Compound & Symmetry & measured & Theory & Remark & Formation energy from the elements [eV per atom] \\
\hline
B3AlP3As & P3m1 & - & DFT-PBEsol & - & -0.17 \\
TiTaNb$_2$Ru$_8$ & R3m & - & DFT-PBEsol & - & -0.05 \\
CaNi4O7 & C2/c & - & PBE+U & - & -1.20 \\
Ba3HfSn2O9 & P4/mmm & - & DFT (r2SCAN) & - & -2.95 \\
ordered Ge$_{1.5}$Sn$_{1.5}$N$_4$ & R-3m & - & revPBE & doubtful: it includes the strain energy of another functional's geometry & 0.35 \\
HgAl$_2$Te$_4$ & I-4 & - & DFT-PBEsol & - & -0.34 \\
GaSc4Al2N7 & I4mm & - & PET-MAD-S 1.6 (machine-learned potential) & - & -1.64 \\
KYTi$_2$O$_6$ & Amm2 & - & DFT-PBEsol & doubtful: it includes the strain energy of another functional's geometry & -3.07 \\
ε-hafnium(II) hydride & - & formation enthalpy = -142 kJ/mol (H2 reaction calorimetry at 334 K) & rev-vdW-DF2 & - & -0.51 \\
Cs$_2$SnCdI$_6$ & P4/m & - & DFT-PBE & - & -1.09 \\
NbNH & Pmn2$_1$ & - & SevenNet-0 (machine-learned potential) & - & -0.54 \\
Ni$_2$AuIn$_2$ & P3m1 & - & PET-OMat-S (machine-learned potential) & - & -0.15 \\
LiH$_2$N & I-4 & formation enthalpy = -182 kJ/mol, or -0.472 eV/atom (tetragonal, 298 K) & MACE-MPA-0+D3(BJ) (machine-learned potential) & - & -0.66 \\
SnGe$_2$SiO$_8$ & Pmm2 & - & DFT (r2SCAN) & - & -2.06 \\
LiCuPO$_4$ & R-3 & - & DFT-PBE & not the ground state & -1.73 \\
PbSrTi$_2$O$_6$ & P4/mmm & - & DFT-PBE & - & -2.73 \\
Hf2GeTiO8 & P-4m2 & - & DFT-PBEsol & - & -2.89 \\
CoPd2Si6 & P-3m1 & - & SevenNet-l3i5 (machine-learned potential) & doubtful: it relaxed to a cell whose proportions differ from the given one's by over 8% & -0.32 \\
ScIn$_3$O$_6$ & Cm & - & DFT (r2SCAN) & - & -2.29 \\
CN2Ta2W & Pm & - & SevenNet-l3i5 (machine-learned potential) & - & -0.53 \\
In2AlAs2Sb & P3m1 & - & DFT (r2SCAN) & - & -0.33 \\
In3GaP2As2 & R3m & - & DFT-PBE & - & -0.26 \\
Na$_2$Au$_2$SeTe & P4mm & - & DFT-PBEsol & doubtful: it includes the strain energy of another functional's geometry & -0.40 \\
GaAlB2Sb4 & Pmm2 & - & DFT (LDA) & - & 0.72 \\